Calculated properties

Calculations on NiFeO(PO4) in Pnma with HSE06 yield a theoretical least direct gap of 3.56 eV.
Calculations on F5MnSr in C2/c, no. 15 with r²SCAN+U yield a density of 3.50 g/cm³ and an energy above competing phases of -8 meV/atom.
Calculations on Al2CS in R-3m, no. 166 with derived from diffusion Monte Carlo on cohesion (with LDA's fixed nodes) and from the RPA on formation and cohesion (on r²SCAN's orbitals) yield a shortfall of the RPA's cohesive energy of 0.28 eV per atom.
Calculations on Co5LiS8 in F-43m, no. 216 with r2SCAN yield a bulk modulus of 98 GPa.
With PBEsol, we obtain for Ge3LaV in P6_3/mmc, no. 194 a density of 7.23 g/cm³, an energy above competing phases of -41 meV/atom and a states at Fermi level of 0.43 per eV per atom.
Calculations on GeLi4Mg in P-3m1, no. 164 with r2SCAN yield an energy of formation of -0.2 eV/atom.
Calculations on FHOSr in Pmn2_1, no. 31 with r2SCAN yield a density of 3.52 g/cm³, an energy above competing phases of 41 meV/atom and a cohesive energy of 4.74 eV/atom.
Calculations on Bi2O6Sr in P-31m, no. 162 with AFQMC on the volume (with the RPA's size correction and r²SCAN's curve) yield a bulk modulus by AFQMC of 70 GPa and a volume by AFQMC of 15.77 Å³ per atom. Experiment gives it a volume of 15.77 Å³/atom (diffraction).
With HSE06, we obtain for BrLiO2Te in P2_1/m, no. 11 a theoretical least direct gap of 3.84 eV.
Calculations on O7W2Y2 in C2/m, no. 12 with r²SCAN+U+rVV10 (remark: the magnetic order is undecided) yield a largest atomic moment of 1.44 μB, a magnetisation of 0.00 T and a lead of parallel spins over the best other order of -10 meV per magnetic atom.
Calculations on hexagonal Co2Ge with r2SCAN yield a density of 9.16 g/cm³, an energy above competing phases of 138 meV/atom, a cohesive energy of 4.38 eV/atom and a states at Fermi level of 0.62 per eV per atom. As measured, it has a density of 8.91 g/cm³ (hexagonal, theoretical).
With the RPA on formation and cohesion (on r²SCAN's orbitals), we obtain for F5NaTe in Pbcm, no. 57 a formation energy by the RPA of -2.44 eV per atom and a cohesive energy by the RPA of 3.42 eV per atom.